Computed values

When α-Mg3Bi2 is calculated with r2SCAN, the theoretical E_g is 0.25 eV. When Mg3Bi2 (amorphous) is measured, the optical gap is 0.42 eV (film, annealed at 200 K, 40.4 at.% Bi, optical absorption). We ran r2SCAN on Zr3Ti4N7 in Immm (ε_biax = -3% in the (100) plane, all other strains zero) and found that its theoretical E_g is 0.00 eV. When InGaSeTe in Ima2 is calculated with HSE06, the theoretical E_g is 0.92 eV. We ran r2SCAN on ordered In0.5Ga0.5N in I-42d (in the InAlN2 lattice) and found that its theoretical E_g is 0.87 eV. Experiment gives In0.5Ga0.5N (alloy, wurtzite, P63mc) a band gap of 1.75 eV (film, 295 K, optical absorption). We ran PBE on ZrSiC2 in P3m1 and found that its theoretical E_g is 0.47 eV. When Hf6CN3 in Pm (+1.5% biaxial strain in the (100) plane, other dimensions held) is calculated with PBEsol, the theoretical E_g is 0.00 eV. We ran HSE06@PBE on AsI3 in R-3 ([1-100] axis strained uniaxially by -1.6%) and found that its theoretical E_g is 2.84 eV. In experiments on unstrained AsI3 (R-3), the band gap is 2.08 eV (293 K, indirect, optical absorption). When Sn2OF2 in C2/m ((001) plane strained biaxially by -1%) is calculated with HSE06@PBE (remark: doubtful: the k-points may have missed a band edge, or a crossing of bands), the theoretical E_g is 3.12 eV. We ran B3LYP on In2Si2O7 in C2/m and found that its theoretical E_g is 4.76 eV. When NaFeO2 in C2/m ((001) plane strained biaxially by -1%) is calculated with PBEsol, the theoretical E_g is 0.00 eV. When InB3As4 in P-43m is calculated with HSE06, the theoretical E_g is 0.48 eV. We ran PBE on GeTi3O8 in P-4m2 (in the HfTi3O8 lattice) and found that its theoretical E_g is 2.00 eV. When MgZnSe2 in P3m1 is calculated with GW (G0W0@PBE), the theoretical E_g is 2.89 eV. We ran HSE06 on PI3 in R-3 (-1% uniaxial strain along [1-100]) and found that its theoretical E_g is 2.66 eV. We ran GW (G0W0@PBE) on tetragonal perovskite PbTiO3 (-2.25% strain along the [001] axis, no transverse cell relaxation) and found that its theoretical E_g is 3.53 eV. When InGa2Al3N6 in P3m1 (-1.6% biaxial strain in the (11-20) plane) is calculated with HSE06@PBE, the theoretical E_g is 2.29 eV. When WAs2 in C2/m is calculated with PBEsol, the theoretical E_g is 0.00 eV. When eta2-AlCu (C2/m symmetry prior to optimization) is calculated with PBE+D3, the theoretical E_g is 0.00 eV. In experiments on AlCu (C2/m), the band gap is 0 eV (metallic, no gap). When AgPt3 in Pm-3m (in the CuPt3 lattice) is calculated with r2SCAN, the theoretical E_g is 0.00 eV. We ran PBEsol on Sc2Nb2CN3 in R-3m and found that its theoretical E_g is 0.00 eV. When ordered Mg0.5Hg0.5S in P-4m2 is calculated with GW (G0W0@PBE), the theoretical E_g is 1.98 eV. When Ge3Si5 in P3m1 is calculated with PBE, the theoretical E_g is 0.28 eV. When ordered Ga1.5Al0.5BN3 in P-6m2 is calculated with HSE06, the theoretical E_g is 2.78 eV. When ordered W0.75Mo0.25S0.5Se1.5 in Pm is calculated with HSE06@PBE, the theoretical E_g is 1.23 eV.